Computed values

According to TASK, Ge substituting for N (5-fold site) in CsLi2H6N3 (space group Cmcm) (1 in 12) has a net spin magnetization integrated over the cell of 0.999 μ_B and a maximum spin magnetic moment on a single atom of 0.398 μ_B.
At the TM level, Co2NiSi2Ti (space group Pmn21, orthorhombic) shows a DOS near E_F (about ±0.4 eV) of 0.755 states/eV per atom.
According to HISS, the AgAu2CoIn (11-20) surface (space group P3m1, trigonal) (6.5 Å film) (remark: doubtful: it includes the strain energy of another functional's geometry) has a surface energy per unit area of 0.8 J/m2.
At the DFT (r2SCAN) level, the Cu3Ni (001) surface (space group Pmmn, orthorhombic) (4.3 Å film) shows a mean nearest-neighbour distance of 2.424 Å, a height difference between the highest and lowest nuclei in the film of 2.599 Å and a separation of the closest pair of atoms of 2.411 Å.
At the DFT (PBEsol) level, Ag3Ba3CaPd3Sr2 (space group C2, monoclinic) shows a volume per atom of 29 A^3/atom.
At the DFT (r2SCAN) level, the BaF6V2 (11-20) surface (space group P-31m, trigonal) (11.0 Å film) (remark: not the ground state) shows a maximum spin magnetic moment on a single atom of 2.427 μ_B.
At the vdW-DF-cx level, silver substituting for gold in AsAuC2Ti4 (space group P-6m2, hexagonal) (1 in 4) shows a DOS near E_F (about ±0.4 eV) of 0.657 states/eV per atom.
According to hybrid DFT (HSE06), cadmium substituting for zinc (site 3 of 8) in SSeZn2 (space group P1, triclinic) (1 in 16) has a calculated max. energy gap near E_F of 2.625 eV and a calculated HOMO-LUMO gap of 2.625 eV.
At the DFT (r2SCAN) level, GaSb2Zr6 (space group P-62m, hexagonal) shows a formation energy of -0.7 eV per atom.
At the HSEsol level, hafnium substituting for strontium in Al4NiPt3Sr2 (space group C222, orthorhombic) (1 in 6) shows a DOS near E_F (about ±0.4 eV) of 0.413 states/eV per atom.
According to rVV10, Mo3ReSe8 (space group Imm2, orthorhombic) has a DOS near E_F (about ±0.4 eV) of 0.256 states/eV per atom.
At the DFT (r2SCAN) level, the (101) surface of NbPd (space group P4/mmm) (9.2 Å film) shows a surface energy per unit area of 2.1 J/m2.
According to DFT (r2SCAN), Fe substituting for Mn (site 2 of 4) in Nb3WMn8 (space group P3m1) (1 in 24) (remark: doubtful: the cells may differ in a second way, such as a distortion that only some of them made, so their differences needn't come from the stated change) has an energy of substitution of -4.4 eV.
At the DFT (PBEsol) level, a neutral Mg interstitial in Mg6NiO8 (space group Fm-3m) (30-atom cell) shows a net spin magnetization integrated over the cell of 2 μ_B and a maximum spin magnetic moment on a single atom of 0.790 μ_B.
Experiment gives MnPt3 (Pm-3m) an ordered moment of 3.6 μB (for Mn). At the DFT (PBEsol) level, L12 MnPt3 (space group Pm-3m, cubic) shows a DOS near E_F (about ±0.4 eV) of 0.861 states/eV per atom and a maximum spin magnetic moment on a single atom of 3.778 μ_B.
According to HISS, the Ag2Ca4Ga (0001) surface (space group R-3m, rhombohedral) (8.3 Å film) has a work function of 2.8 eV.
At the hybrid DFT (HSE06) level, antimony substituting for silver in AgF6Rh (space group R-3, rhombohedral) (1 in 4) shows a DOS near E_F (about ±0.4 eV) of 0.062 states/eV per atom, a spin polarisation near the Fermi level of -99.85 %, a net spin magnetization integrated over the cell of 6 μ_B and a maximum spin magnetic moment on a single atom of 0.663 μ_B.
According to PET-OMAD-S (machine-learned potential), InLa2Zn2 (space group P4/mbm, tetragonal) has a C44 of 35.07 GPa, an isotropic Poisson ratio (VRH) of 0.311, a v_L (polycrystal) of 3.544 km/s, a S-wave velocity of the polycrystalline material of 1.855 km/s and a Θ_D (elastic) of 213.9 K.
According to SCAN, Br6KNa2Y (space group R3, rhombohedral) (remark: doubtful) has a directionally averaged hole effective mass (harmonic mean) of 7.151 m_e.
According to DFT (PBEsol), rhenium substituting for molybdenum in AlMoV2 (space group P42/mmc, tetragonal) (1 in 8) has an energy of substitution of -0.6 eV.
At the DFT (LDA) level, HfSiW (space group Pnma, orthorhombic) (remark: doubtful: it includes the strain energy of another functional's geometry) shows a formation energy of -0.7 eV per atom.
According to DFT (PBEsol), Ni3AgCo2Sn2 (space group Pm) has a magnetic moment per atom of 0.3 μB/atom.
At the r²SCAN-L level, C2Nb2V (space group P4/mbm, tetragonal) shows a formation energy of -0.4 eV per atom.
At the MACE-MPA-0 (machine-learned potential) level, K3NbO2S2 (space group Fmm2) (remark: without LO-TO splitting) shows a top zone-centre optical mode of 800 cm⁻¹.
At the DFT (PBEsol) level, a neutral vacant aluminum site in AlC2SnTi4 (space group P-6m2, hexagonal) (32-atom cell) shows a DOS near E_F (about ±0.4 eV) of 0.522 states/eV per atom.
According to WC, the CoLaSb2 (100) surface (space group P4/nmm, tetragonal) (4.3 Å film) has a magnetic moment per atom of 0.0 μB/atom.
At the DFT (LDA) level, Mg2Pb3S5 (space group C2/m) shows a calculated max. energy gap near E_F of 0.209 eV and a calculated HOMO-LUMO gap of 0.209 eV.
At the DFT (LDA) level, a sheet of SnPt3S2Se6 (remark: doubtful) shows an ionisation energy of 5.8 eV.
At the B3PW91 level, Ga2Se4Zn (space group Fd-3m, cubic) shows a volume per atom of 22 A^3/atom.
According to DFT (r2SCAN), cadmium substituting for silicon in pyrite-type N2Si (1 in 16) has a net spin magnetization integrated over the cell of 2 μ_B and a maximum spin magnetic moment on a single atom of 0.245 μ_B.
According to DFT (r2SCAN), CrPd4 (space group I4/m, tetragonal) (remark: not the ground state) has a magnetic moment per atom of 0.7 μB/atom.
According to DFT (r2SCAN), the (010) surface of Hf3Mo2Pd (space group Cmmm) (13.7 Å film) has a mean nearest-neighbour distance of 2.788 Å, a height difference between the highest and lowest nuclei in the film of 11.45 Å and a separation of the closest pair of atoms of 2.774 Å.